First-principles data

formula; system; theory; electron affinity [eV]; lab value
β-indium monoselenide; 2D sheet, 3 monolayers; r2SCAN+D3(BJ); 4.6; InSe (layered, R3m): electron affinity 4.45 eV (few layers)